Simulation summary

formula & symmetry & case & method & remark & result & experiment \\
\hline
CeAlSn intermetallic & I4$_{1}$md, tetragonal & ε$_{biax}$ = -2.4% in the (001) plane, all other strains zero & PET-OMat-S (machine-learned potential) & - & strain-induced change in total energy 11.47 meV/atom; mean biaxial stress (tension positive) -3.188 GPa & - \\
cadmium zinc sulfide (CdZnS$_{2}$) & Ima2, orthorhombic & biaxial ε$_{∥}$ = -3%, (100) plane & r²SCAN+rVV10 & - & electron effective mass 0.17 m_e & - \\
wurtzite AlN & P6$_{3}$mc, hexagonal & - & CHGNet 0.3.0 (machine-learned potential) & - & Voigt–Reuss–Hill shear modulus 69.96 GPa; Hill Young's modulus E$_{H}$ 189.5 GPa; elastic constant C$_{11}$ 314.2 GPa; elastic constant C$_{12}$ 181.6 GPa; elastic constant C$_{13}$ 162.0 GPa; elastic constant C$_{33}$ 309.9 GPa & shear modulus = 131 GPa (ceramic, average over several tests, plate impact tests), Young's modulus = 310 GPa (ceramic, 99.8% pure), C11 = 390 GPa (wurtzite), C12 = 148.4 GPa (wurtzite), C13 = 98.9 GPa (single crystal, 300 K), C33 = 395 GPa (hexagonal, single crystal, 298 K) \\
GaAlPSb & Cm, monoclinic & - & DFT-r2SCAN & - & calculated bandgap energy 0.9 eV & - \\
HfTaC & P3m1 & - & DFT-PBE & - & volume 15 Å3/atom & - \\
hafnium chloride (HfCl$_{4}$) & P2/c, monoclinic & uniaxial [001] strain of -3% & optB88-vdW & doubtful & electron effective mass 2.63 m_e & - \\
FeCoB2 & I-4m2 & -1.5% biaxial strain in the (001) plane & DFT (LDA) & - & near-Fermi-level density of states (DOS, window half-width ≈ 0.2 eV) 0.612 states/eV per atom; spin polarization around the Fermi energy -41.70 %; maximum atom-resolved spin moment 1.405 Bohr magnetons & - \\
InAlPAs & R3m, rhombohedral & biaxial ε$_{∥}$ = -0.5%, (0001) plane & SevenNet-l3i5 (machine-learned potential) & without LO-TO splitting & ω$_{max}$(Γ) 364 1/cm & - \\
InB$_{5}$N$_{4}$As$_{2}$ & Cm, monoclinic & in the unit cell of InB$_{5}$N$_{4}$P$_{2}$ & rev-vdW-DF2 & - & avg. NN distance r$_{NN}$ 1.669 Å; average distance from the As site to its 3 nearest neighbors 2.090 Å & - \\
VWS3Se & P3m1 & - & rev-vdW-DF2 & - & near-Fermi-level density of states (DOS, window half-width ≈ 0.2 eV) 0.382 states/eV per atom; spin polarization around the Fermi energy -40.54 %; maximum atom-resolved spin moment 0.668 Bohr magnetons & - \\
magnesium cadmium telluride (MgCdTe$_{2}$) & Cm, monoclinic & - & SevenNet-l3i5 (machine-learned potential) & - & formation energy per atom -0.7 eV atom⁻¹ & - \\
BN & P-6m2, hexagonal & - & DFT-r2SCAN & doubtful: it includes the strain energy of another functional's geometry & formation energy per atom -1.4 eV atom⁻¹ & BN (hexagonal (graphite-like), P63/mmc): formation enthalpy = -254 kJ/mol, or -1.32 eV/atom \\
FePdNiPt & P4/mmm & +2.4% biaxial strain in the (001) plane, other dimensions held & DFT-PBEsol & - & avg. NN distance r$_{NN}$ 2.615 Å; minimum distance from Ni to its nearest neighbors 2.572 Å; longest center-to-vertex distance in the Ni coordination polyhedron 2.734 Å & - \\
TiW$_{3}$ intermetallic & P2/m, monoclinic & uniaxial [001] strain of +1.5% & DFT (LDA) & - & volume 15 Å3/atom & - \\
ruthenium niobium molybdenum oxide (RuNbMo$_{2}$O$_{10}$) & P4mm, tetragonal & - & PET-OMat-S (machine-learned potential) & - & Voigt–Reuss–Hill shear modulus 51.95 GPa; Hill Young's modulus E$_{H}$ 134.6 GPa; elastic constant C$_{11}$ 214.4 GPa; elastic constant C$_{12}$ 66.75 GPa; elastic constant C$_{13}$ 56.17 GPa; elastic constant C$_{33}$ 202.4 GPa & - \\
L10 NiFe & P4/mmm, tetragonal & biaxial ε$_{∥}$ = +1%, (001) plane & DFT-r2SCAN & - & volume 11 Å3/atom & unstrained NiFe (P4/mmm): volume = 11.49 Å³/atom (diffraction) \\
silver bromide (AgBr) & F-43m, cubic & biaxial ε$_{∥}$ = +1.5%, (001) plane & DFT (LDA) & - & electron effective mass 0.18 m_e & unstrained AgBr (Fm-3m): electron mass = 0.289 m_e (polaron mass, low temperature, cyclotron resonance) \\
tin mercury zinc sulfide (SnHg$_{2}$Zn$_{2}$S$_{5}$) & Imm2, orthorhombic & - & DFT-r2SCAN & - & formation energy per atom -0.5 eV atom⁻¹ & - \\
Sn$_{2}$GeSi$_{5}$ & Cm, monoclinic & - & GFN1-xTB (tight binding) & - & θ$_{D}$ from elastic constants 322.3 K & - \\
hafnium zirconium niobium nitride (HfZr$_{2}$Nb$_{2}$N$_{5}$) & R3m, rhombohedral & uniaxial [0001] strain of -0.5% & MACE-MPA-0 (machine-learned potential) & - & volume 12 Å3/atom & - \\
KNa$_{3}$Ga$_{6}$ intermetallic & I4mm, tetragonal & biaxial ε$_{∥}$ = -3%, (001) plane & DFT (LDA) & doubtful & strain-induced change in total energy 14.83 meV/atom & - \\
silver copper gallium selenide (AgCuGa$_{2}$Se$_{4}$) & I-4, tetragonal & - & MACE-MPA-0+D3(BJ) (machine-learned potential) & - & volume 23 Å3/atom & - \\
cubic perovskite PbTiO$_{3}$ & - & - & DFT-PBE & - & volume 13 Å3/atom & PbTiO3 (P4mm): volume = 12.62 Å³/atom (298 K, diffraction) \\
NiPd intermetallic & P-6m2, hexagonal & - & EAM (force field) & - & lowest q = 0 optical phonon frequency ν$_{opt}$ (minus sign if imaginary) 98.69 1/cm & - \\